Within GGA-PBE, Sn replacing In (SnIn) (site 1 of 2) in InGa<sub>2</sub>N<sub>3</sub> [P3m1, trigonal] (substituted fraction x = 1/6) (remark: doubtful: it includes the strain energy of another functional's geometry) is found to have a substitution energy of 0.62 eV.
Si replacing Al (SiAl) (next to 6 Ni) in PtNi<sub>2</sub>CuAl<sub>6</sub> [P3m1, trigonal] (substituted fraction x = 1/18) was studied in r2SCAN+rVV10, where its substitution energy equals 0.46 eV.
Nb3Sb [Pm-3n] was studied in GGA-PBE, where its volume equals 18.5 Å³/atom. In experiments on it, the volume is 18.24 Å³/atom (diffraction).
Within LDA (VWN), a (010) thin film of titanium monosilicide (TiSi) (~13 Å thick, outermost Ti replaced by Zr) is found to have a density of states within about 0.2 eV of the Fermi level of 0.669 states/eV per atom.